Compound; Symmetry; Case; measured; Theory; Remark; Result
CdAc4HgGe2; R-3m, #166; -; -; r²SCAN+rVV10; -; density of states within about 0.2 eV of the Fermi energy 0.839 states/eV per atom
GeSi2; I-4m2, #119; under uniaxial strain of -2% in the [001] direction; -; GW (G0W0@PBE); -; theoretical minimum direct energy gap 0.793 eV
NbCl4; C2/m, #12; at 0.5 GPa; NbCl4 (C2/m) at ambient pressure: volume 24.57 Å³/atom (diffraction); optB88-vdW; -; volume 24.0 Å³/atom
Li6LaYP4; P2/m, #10; -; -; PBE; -; volume 16.9 Å³/atom
PtCu3; Pm-3m; -; -; LDA; -; "density of states within about 0.2 eV of the Fermi energy 0.440 states/eV per atom; mean carrier speed at the Fermi energy 5.433 10⁵ m/s"
Mg2Zn2STe3; Pmm2, #25; -; -; PBEsol; -; E_f -0.69 eV/atom
wurtzite SiGe; P63mc; +1.2% biaxial strain in the (0001) plane; Si0.5Ge0.5 (diamond-type random alloy, Fd-3m): highest zone-centre phonon 490 cm⁻¹ (film, 300 K, Raman scattering); Tersoff (force field); without LO-TO splitting; highest phonon wavenumber at q = 0 (without LO–TO splitting) 441 cm^-1
Zn2STe; P3m1, #156; -; -; LDA; -; volume 22.9 Å³/atom
KLaTe2; R-3m, #166; under uniaxial strain of +3% in the [1-100] direction, other dimensions fixed; -; PBE; -; "strain energy 5.042 meV/atom; σ_uniaxial (tensile > 0) 1.353 GPa"
L12 TiNi3; -; -; -; r²SCAN; doubtful; density of states within about 0.2 eV of the Fermi energy 0.188 states/eV per atom
HgZnS2; P3m1, #156; -; -; PET-OMat-S (machine-learned potential); -; bulk modulus 58 GPa
TiTa2V5C4; P3m1, #156; -; -; PBEsol; -; volume 11.7 Å³/atom